| Compound | Space group | System | Method | Remark | Result | experiment |
|---|---|---|---|---|---|---|
| Cu3Au-type Pd3Sn | - | - | PBEsol | - | a-axis length 3.975 Å; density 11.58 g cm⁻³; average nearest-neighbor distance ⟨d_NN⟩ 2.811 Å; average nearest-neighbor distance around Sn (CN = 12) 2.811 Å | a = 3.978 Å (ordered Cu3Au type) |
| CaPdF6 | Fm-3m | - | r2SCAN | - | a-axis length 8.283 Å; density 3.044 g cm⁻³; average nearest-neighbor distance ⟨d_NN⟩ 1.947 Å; distance from fluorine to the closest atom in its first coordination shell 1.906 Å; longest F–neighbour distance in the first coordination sphere 1.906 Å | CaPdF6 (LiSbF6 type, R-3): density = 3.81 g/cm³ (X-ray) |
| reidite (zirconium orthosilicate) | No. 88 | - | r2SCAN | - | a-axis length 4.738 Å; unit-cell parameter c 10.53 Å; density 5.147 g cm⁻³; average nearest-neighbor distance ⟨d_NN⟩ 1.732 Å | a = 4.776, c = 10.62 Å (diffraction), density = 5.16 g/cm³ (reidite, scheelite type) |
| germanium carbide | No. 160 | - | r2SCAN | - | a-axis length 3.227 Å; unit-cell parameter c 63.37 Å; density 5.902 g cm⁻³; average nearest-neighbor distance ⟨d_NN⟩ 1.977 Å; min. NN distance for Ge 1.976 Å | - |
| MgAs2O6 | No. 162 | - | HSE06 | - | a-axis length 4.758 Å; unit-cell parameter c 4.559 Å; density 5.019 g cm⁻³; average nearest-neighbor distance ⟨d_NN⟩ 1.857 Å; distance from oxygen to the closest atom in its first coordination shell 1.821 Å; longest O–neighbour distance in the first coordination sphere 1.821 Å | - |
| Na4ZnAs2 | No. 166 | - | HSE06 | - | a-axis length 5.108 Å; unit-cell parameter c 25.30 Å; density 2.677 g cm⁻³; average nearest-neighbor distance ⟨d_NN⟩ 2.698 Å; distance from arsenic to the closest atom in its first coordination shell 2.301 Å; longest As–neighbour distance in the first coordination sphere 2.301 Å | - |
| MoPt2-type VPt2 | No. 71 | - | r2SCAN | - | a-axis length 2.720 Å; b-axis length 3.795 Å; unit-cell parameter c 8.370 Å; density 16.95 g cm⁻³; average nearest-neighbor distance ⟨d_NN⟩ 2.688 Å; distance from vanadium to the closest atom in its first coordination shell 2.693 Å | a = 2.724, b = 8.302 Å (X-ray powder diffraction, on the paper's own axes) |
| CaRu2Al3 | P4/mmm | - | r2SCAN | - | a-axis length 3.085 Å; unit-cell parameter c 10.34 Å; density 5.452 g cm⁻³; average nearest-neighbor distance ⟨d_NN⟩ 2.641 Å | - |
| MgHf2In3 | No. 10 | - | r2SCAN | - | a-axis length 4.194 Å; b-axis length 4.467 Å; unit-cell parameter c 7.140 Å; density 9.425 g cm⁻³; average nearest-neighbor distance ⟨d_NN⟩ 3.050 Å; average nearest-neighbor distance around Mg (CN = 12) 3.115 Å | - |
| Pd5Au2Cu | I4/mmm | - | r2SCAN | - | a-axis length 5.515 Å; unit-cell parameter c 7.984 Å; density 13.53 g cm⁻³; average nearest-neighbor distance ⟨d_NN⟩ 2.758 Å | - |
| SrAg4Sb2 | No. 166 | - | PBEsol | - | a-axis length 4.682 Å; unit-cell parameter c 24.84 Å; density 8.054 g cm⁻³; average nearest-neighbor distance ⟨d_NN⟩ 2.862 Å | a = 4.74, c = 25.029 Å (295 K, diffraction) |
| Ba2EuCaMg2 | No. 139 | - | PBEsol | not the ground state | a-axis length 5.953 Å; unit-cell parameter c 26.75 Å; density 3.611 g cm⁻³; average nearest-neighbor distance ⟨d_NN⟩ 3.621 Å | - |
| V4C3 | No. 12 | - | r2SCAN | - | a-axis length 10.52 Å; b-axis length 2.934 Å; unit-cell parameter c 5.045 Å; density 5.741 g cm⁻³; average nearest-neighbor distance ⟨d_NN⟩ 1.991 Å; conventional-cell β 117.0 degrees | - |
| Cu2B2S3Se | No. 5 | (001)-plane biaxial strain: +2% | r2SCAN | - | a-axis length 10.64 Å; b-axis length 5.114 Å; unit-cell parameter c 5.056 Å; density 4.455 g cm⁻³; average nearest-neighbor distance ⟨d_NN⟩ 2.058 Å; distance from copper to the closest atom in its first coordination shell 2.264 Å | - |
| H5NBr2 | No. 44 | 2 GPa | HSE06+D3 | - | a-axis length 5.644 Å; b-axis length 5.801 Å; unit-cell parameter c 7.010 Å; density 2.588 g cm⁻³; average nearest-neighbor distance ⟨d_NN⟩ 1.269 Å; distance from bromine to the closest atom in its first coordination shell 1.485 Å | - |
| SrTaP2O8 | No. 12 | (001)-plane biaxial strain: -2% | PBEsol | - | a-axis length 8.076 Å; b-axis length 5.216 Å; unit-cell parameter c 7.572 Å; density 4.784 g cm⁻³; average nearest-neighbor distance ⟨d_NN⟩ 1.658 Å; distance from phosphorus to the closest atom in its first coordination shell 1.510 Å | - |
| Na2SnTeO6 | No. 146 | -1% [0001] uniaxial strain | r2SCAN | - | a-axis length 5.347 Å; unit-cell parameter c 15.64 Å; density 4.996 g cm⁻³; average nearest-neighbor distance ⟨d_NN⟩ 2.024 Å; distance from tellurium to the closest atom in its first coordination shell 1.928 Å; longest Te–neighbour distance in the first coordination sphere 1.957 Å | - |
| PbSnSe2 | No. 123 | - | r2SCAN | - | a-axis length 4.317 Å; unit-cell parameter c 6.100 Å; density 7.068 g cm⁻³; average nearest-neighbor distance ⟨d_NN⟩ 3.050 Å; distance from lead to the closest atom in its first coordination shell 3.050 Å; longest Pb–neighbour distance in the first coordination sphere 3.053 Å | - |
| MgZnO2 | No. 160 | (0001)-plane biaxial strain: -2% | PBEsol | - | a-axis length 3.170 Å; unit-cell parameter c 15.95 Å; density 4.369 g cm⁻³; average nearest-neighbor distance ⟨d_NN⟩ 1.954 Å; distance from magnesium to the closest atom in its first coordination shell 1.944 Å; longest Mg–neighbour distance in the first coordination sphere 1.967 Å | - |
| AgCNS | C2/c | - | PBEsol | - | a-axis length 9.181 Å; b-axis length 7.817 Å; unit-cell parameter c 7.799 Å; density 3.971 g cm⁻³; average nearest-neighbor distance ⟨d_NN⟩ 1.524 Å; conventional-cell β 97.37 degrees | a = 8.792, b = 7.998, c = 8.207 Å (293 K, X-ray diffraction, on the paper's own axes), density = 3.746 g/cm³ |
| GeSc2STe3 | No. 160 | (0001)-plane biaxial strain: -1% | r2SCAN+rVV10 | - | a-axis length 3.895 Å; unit-cell parameter c 41.20 Å; density 5.314 g cm⁻³; average nearest-neighbor distance ⟨d_NN⟩ 2.748 Å; distance from scandium to the closest atom in its first coordination shell 2.706 Å; longest Sc–neighbour distance in the first coordination sphere 2.840 Å | - |
| tetragonal YNbO4 | I41/a | - | HSE06 | - | a-axis length 5.185 Å; unit-cell parameter c 10.97 Å; density 5.535 g cm⁻³; average nearest-neighbor distance ⟨d_NN⟩ 1.940 Å | a = 5.16, c = 10.91 Å (scheelite), density = 5.7 g/cm³ (fergusonite, tetragonal, natural mineral) |
| YSc3S8 | No. 1 | - | PBEsol | - | a-axis length 4.714 Å; b-axis length 7.384 Å; unit-cell parameter c 8.025 Å; density 3.364 g cm⁻³; average nearest-neighbor distance ⟨d_NN⟩ 2.408 Å | - |
| MoV2S6 | No. 148 | - | rVV10 | - | a-axis length 5.604 Å; unit-cell parameter c 17.72 Å; density 4.034 g cm⁻³; average nearest-neighbor distance ⟨d_NN⟩ 2.383 Å; distance from molybdenum to the closest atom in its first coordination shell 2.434 Å; longest Mo–neighbour distance in the first coordination sphere 2.434 Å | - |